Computed values

ReCr3 in No. 123 by LDA (VWN) → calculated bandgap 0.0 eV
AlFe3H in No. 221, AFM, alternating (111) planes by GGA-PBEsol → calculated bandgap 0.0 eV
SnGeO4 in No. 113 by HSE → calculated bandgap 2.9 eV
NbRuN2 in No. 156, pressure: 10 GPa by DFT-LDA → calculated bandgap 0.0 eV
cubic AlLaO3 in No. 221, ε_biax = +2% in the (001) plane, all other strains zero by HSE06@PBE → calculated bandgap 4.8 eV [lab value: unstrained AlLaO3 (amorphous): band gap 5.6 eV]
AlSc3N4 in No. 65, -0.8% isotropic strain within the (001) plane by r²SCAN → calculated bandgap 0.6 eV
Nb3TaC4 in No. 166 by GGA-PBE → calculated bandgap 0.0 eV
CrSr2GeO6 in No. 225, constrained to the Sr2CrSnO6 lattice by r²SCAN+rVV10 → calculated bandgap 0.0 eV
In8P3As5 in No. 3 by HSE → calculated bandgap 0.7 eV
Ir3Cr in No. 221 by r²SCAN → calculated bandgap 0.0 eV
CuInSe2 in P-4m2, +2% uniaxial strain along [001] by HSE → calculated bandgap 0.6 eV [lab value: unstrained CuInSe2 (I-42d): band gap 1.0 eV]
hexagonal GaTe by GGA-PBEsol → calculated bandgap 0.2 eV [lab value: GaTe (P63/mmc): smallest direct gap 1.45 eV (film, optical transmission)]
Zn2SnMgO4 in No. 111, -0.8% strain applied along the [001] axis by HSE06@PBE (remark: doubtful: the step to a band edge, which was taken from another method's bands, may not hold here) → calculated bandgap 1.5 eV
Sb2S3, two-dimensional structure, -0.5% equibiaxial in-plane strain by HSE → calculated bandgap 1.1 eV
ZrPbO2Se in No. 123, pressure: 12 GPa by GGA-PBE → calculated bandgap 0.9 eV
Si2GeO6 in No. 21, +1% isotropic strain within the (010) plane by GGA-PBEsol → calculated bandgap 4.6 eV
Ag3HBr2 in No. 164 by RPBE → calculated bandgap 0.9 eV
AgCo in No. 187, -2.4% strain applied along the [1-100] axis by WC → calculated bandgap 0.0 eV
Co3GeSnS2 in No. 166 by HSEsol → calculated bandgap 0.0 eV
Mg2TiO4 in Fd-3m, on the lattice of Mg2SiO4 by GGA-PBEsol → calculated bandgap 4.7 eV
Au3In2Sn3 in Pm, -2.4% biaxial strain in the (010) plane by GGA-PBE → calculated bandgap 0.0 eV
SiGe in No. 25 by r²SCAN → calculated bandgap 0.7 eV [lab value: Si0.5Ge0.5 (alloy, amorphous): optical gap 1.45 eV (film, hydrogenated a-Si,Ge:H, about 50 at.% Ge, glow discharge, Tauc plot)]
AlCo2AuO4 in No. 12 by GGA-PBE → calculated bandgap 0.0 eV
Co3Pd2RuSi3 in No. 38, +2.25% [001]/[100] shear strain by DFT-LDA → calculated bandgap 0.0 eV